Computed values

## ZrS2 in P-3m1, -1.5% biaxial strain in the (0001) plane
HSE06@PBE results
theoretical band-gap energy: 1.47 eV
measured: unstrained ZrS2 (P-3m1): band gap 1.78 eV (single crystal, optical absorption)

## W$_3$MoO$_{12}$ in No. 107, +1.5% biaxial strain in (100), no Poisson relaxation
r²SCAN results
theoretical band-gap energy: 0.67 eV

## Heusler Ni$_2$MnSn, biaxially strained by +0.8% in the (111) plane
rSCAN results
theoretical band-gap energy: 0.00 eV

## SnSiSSe$_3$, 2D sheet
HSE06 results
theoretical band-gap energy: 0.66 eV